Calculated properties

Task: estimate the DFT (r2SCAN) result for ordered Sn₀.₂₅Si₀.₇₅ (Fmm2) (+1% biaxial strain parallel to (001), zero out-of-plane strain).
Answer: calculated VBM–CBM gap 0.33 eV

Task: estimate the DFT (PBE) result for MgZn₂S₂Te (P3m1).
Answer: volume per atom 24.2 Å³ per atom

Task: estimate the DFT (PBE) result for B₂AsSb (R3m).
Answer: average electron effective mass 0.30 m0

Task: estimate the DFT (PBEsol) result for Li4Br3Cl (Pm-3m).
Answer: transverse sound velocity v_t of the polycrystalline aggregate 2.452 km s⁻¹ and Debye temperature from elastic constants 303.2 K

As measured, ReB2 (P63/mmc) at ambient pressure has a volume of 9.08 Å³/atom (diffraction).
Task: estimate the DFT (PBE) result for hexagonal ReB₂ (under an applied pressure of 4 GPa).
Answer: volume per atom 9.1 Å³ per atom

Task: estimate the DFT (PBE) result for ZrInN₂ (P4/mmm) ((1+1) SL).
Answer: DOS near E_F (about ±0.4 eV) 0.287 states/eV per atom

Task: estimate the PET-OMAD-S (machine-learned potential) result for InBN₂ (P-4m2).
Answer: E_f -0.10 eV atom⁻¹

Q: What does DFT (PBEsol) give for TiSiC2 (R3m) (+2% biaxial strain in the (0001) plane, other dimensions held)?
A: The average in-plane stress (tensile positive) is 8.466 GPa.

Task: estimate the DFT (r2SCAN) result for Hf2ZrC2N (P3m1).
Answer: C33 498.2 GPa, C44 197.1 GPa, direction-averaged Drude plasma frequency 5.369 eV, bare in-plane plasma frequency ω_p,ab 5.839 eV, intraband plasma frequency ω_p (E ∥ c) 4.277 eV and direction-averaged ρλ 16.11 10⁻¹⁶ Ω m²

Task: estimate the DFT (PBEsol) result for Ga₂AlP₂Sb (P3m1).
Answer: bulk modulus K 70 GPa

In experiments on unstrained PbTe (rock-salt, Fm-3m), the band gap is 0.3 eV.
Task: estimate the PBEsol0 result for B1 PbTe (+1.5% biaxial strain parallel to (001), zero out-of-plane strain).
Answer: calculated VBM–CBM gap 1.59 eV

Q: What does DFT (PBEsol) give for Ta₂Be (I4/mcm)?
A: The DOS near E_F (about ±0.2 eV) is 0.696 states/eV per atom, the direction-averaged Drude plasma frequency is 4.359 eV, the bare in-plane plasma frequency ω_p,ab is 3.873 eV, the intraband plasma frequency ω_p (E ∥ c) is 5.196 eV, the direction-averaged ρλ is 10.49 10⁻¹⁶ Ω m² and the (ρλ)_ab is 13.58 10⁻¹⁶ Ω m².

When YPO4 (I41/amd) is measured, the highest zone-centre phonon is 1058 cm⁻¹ (Raman).
Task: estimate the DFT (PBE) result for tetragonal YPO₄ (remark: without LO-TO splitting).
Answer: top zone-centre optical mode 1013 cm-1

When TaC (Fm-3m) is measured, a = 4.46 Å (fcc) and the density is 14.48 g/cm³ (fcc).
Q: What does DFT (PBEsol) give for rock-salt TaC (Fm-3m)?
A: The a-axis length is 4.439 Å, the volumetric mass density is 14.65 g/cc, the average nearest-neighbor distance is 2.219 Å, the smallest first-neighbour distance of tantalum is 2.219 Å and the longest Ta–neighbour distance in the first coordination sphere is 2.219 Å.

Q: What does DFT (PBE) give for TiAg₃ (I4/mmm)?
A: The E_f is 0.09 eV atom⁻¹.

Experiment gives unstrained ZnS (2H, P63mc) a band gap of 3.91 eV (2 K, gap at Gamma).
Task: estimate the HSE06@PBE result for 2H-ZnS (-3% isotropic strain within the (11-20) plane).
Answer: calculated lowest direct bandgap 3.595 eV